| formula | space group | case | lab value | theory | remark | result |
|---|---|---|---|---|---|---|
| NiCu2Sn | P4/mmm | - | NiCu2Sn (Fm-3m): volume = 13.26 Å³/atom (diffraction) | LDA | - | volume 12.8 Å³/atom |
| CdZn3O4 | P-4m2 | - | CdZn3O4 (alloy, P63mc): band gap = 2.46 eV (film, near-band-edge luminescence) | SCAN0 | - | calculated smallest direct gap 2.738 eV |
| GaIn4P2As3 | Imm2, orthorhombic | - | - | PET-MAD-S 1.6 (machine-learned potential) | - | bulk modulus 61 GPa |
| CaBe | Pmma | - | - | LDA | doubtful: it includes the strain energy of another functional's geometry | energy of mixing from Be and Ca in the P63/mmc structure 360.1 meV/atom |
| NbNi3 | Pmmn, orthorhombic | biaxially strained by +1.6% in the (010) plane, cell otherwise fixed | - | r2SCAN | - | lowest optical phonon at the zone centre (negative if imaginary) 132.2 cm⁻¹ |
| TiAuInGa | Pmmm, orthorhombic | - | - | SOGGA11 | - | volume 18.3 Å³/atom |
| ZrPtIn | F-43m | - | - | PET-OMAD-S (machine-learned potential) | - | shear modulus (Hill average) 23.72 GPa; Young's modulus (Hill average) 66.92 GPa; elastic constant C11 169.3 GPa; elastic constant C12 103.1 GPa; elastic constant C44 18.93 GPa; Poisson's ratio (Hill average) 0.411 |
| Cu2IrHg | P4/mmm, tetragonal | - | - | r2SCAN | - | volume 14.3 Å³/atom |
| Ca2ZnO3 | Immm, orthorhombic | - | - | r2SCAN0 | - | calculated smallest direct gap 3.706 eV |
| Pt5Ga | C2/m | - | - | MACE-MPA-0 (machine-learned potential) | - | volume 15.4 Å³/atom |
| chalcopyrite MgSiAs2 | I-42d, tetragonal | - | - | vdW-DF3-opt2 | - | formation energy -0.31 eV/atom |
| Rb2Cu2HfS4 | C222, orthorhombic | ε_[001] = -1.5%, uniaxial | - | r2SCAN-L | - | volume 23.9 Å³/atom |
| ordered Sn0.5Ge0.25Si0.25 | Pmm2, orthorhombic | (001) in-plane biaxial strain of +0.75% | - | AM05 | - | density of states within about 0.2 eV of the Fermi level 0.065 states/eV per atom; energy relative to the unstrained cell 0.882 meV/atom; mean in-plane stress, positive in tension 0.667 GPa |
| Pb2SnSe2Te | P3m1, trigonal | - | - | evGW0@r2SCAN | - | calculated band gap 0.53 eV |
| Ba2GaNbO6 | Fm-3m, cubic | (111) in-plane biaxial strain of -1.5% | - | optB88-vdW | - | volume 13.3 Å³/atom |
| LaNbO4 | Cmc2_1, orthorhombic | - | LaNbO4 (monoclinic fergusonite, C2/c): band gap = 4.35 eV (powder, UV-vis diffuse reflectance) | HSE06 | - | calculated band gap 4.42 eV |
| Zr2Si2TeSe | P4mm, tetragonal | (110) in-plane biaxial strain of -2% | - | HSE06 | - | calculated band gap 0.00 eV |
| Ti4MoCu3 | P4/mmm, tetragonal | - | - | r2SCAN | - | volume 14.8 Å³/atom |
| YScGa2N4 | P4mm, tetragonal | constrained to the YScIn2N4 lattice | - | LC-ωPBE | doubtful: this method may have relaxed the cell to another structure than the given one | lowest optical phonon at the zone centre (negative if imaginary) -281.9 cm⁻¹ |
| ZrSnPt3Se10 | P3m1, trigonal | P = 3 GPa | - | r2SCAN+D3(BJ) | - | density of states within about 0.4 eV of the Fermi level 0.154 states/eV per atom |
| t-HfO2 | - | - | HfO2 (P21/c): highest zone-centre phonon = 773 cm⁻¹ (Raman scattering) | r2SCAN | without LO-TO splitting | highest zone-center phonon frequency 676 cm-1 |
| ordered Ba0.5Ca0.5As | P-6m2, hexagonal | - | - | optB88-vdW | without LO-TO splitting | highest zone-center phonon frequency 213 cm-1 |
| CuAl2-type Ta2Ni | I4/mcm, tetragonal | (100) in-plane biaxial strain of +2% | unstrained Ta2Ni (I4/mcm): volume = 15.55 Å³/atom (diffraction) | HSE06 | - | volume 15.8 Å³/atom |
| Y3PdZn2 | P4/mmm, tetragonal | - | - | MACE-MPA-0 (machine-learned potential) | - | lowest optical phonon at the zone centre (negative if imaginary) 61.32 cm⁻¹ |